Benchmark for Ba3B6O11F2 (P21)

### Volume
| source | value | notes |
|---|---|---|
| r2SCAN | 12.1 Å³/atom | calculated |
| r2SCAN+rVV10 | 11.95 Å³/atom | calculated |
| lab | 12.03 Å³/atom | 296 K, diffraction |